First-principles data

Crystal  Space group  Functional  Result  observed
Ca4CSI2  C2/m  PBE  Voigt–Reuss–Hill shear modulus 23.96 GPa; modulus of elasticity (Hill average) 59.02 GPa; ν_H 0.231; longitudinal wave speed c_L in a polycrystal 4.416 km/s; speed of sound (shear waves, polycrystal) 2.610 km/s  -
nickel oxide  No. 166  PBEsol  Voigt–Reuss–Hill shear modulus 77.28 GPa; modulus of elasticity (Hill average) 207.9 GPa; elastic stiffness constant C11 324.6 GPa; elastic stiffness constant C12 165.8 GPa; elastic stiffness constant C13 186.7 GPa; elastic stiffness constant C33 289.2 GPa  shear modulus = 89.5 GPa (trigonal, single crystal, 300 K, Hill average from single-crystal constants, ultrasonic pulse), Young's modulus = 231.9 GPa (single crystal, 298 K, Voigt-Reuss-Hill average of measured pseudocubic elastic constants)
SrScGeH  No. 187  PET-OMat-S+D3(BJ) (machine-learned potential)  Voigt–Reuss–Hill shear modulus 29.81 GPa; modulus of elasticity (Hill average) 75.56 GPa; ν_H 0.267; longitudinal wave speed c_L in a polycrystal 4.708 km/s; speed of sound (shear waves, polycrystal) 2.654 km/s; Debye characteristic temperature from elastic data 322.6 K  -
Pd2InAs  Pmn21  PET-OMAD-S (machine-learned potential)  Voigt–Reuss–Hill shear modulus 35.79 GPa; modulus of elasticity (Hill average) 97.84 GPa; ν_H 0.367; longitudinal wave speed c_L in a polycrystal 4.211 km/s; speed of sound (shear waves, polycrystal) 1.931 km/s; Debye characteristic temperature from elastic data 249.9 K  -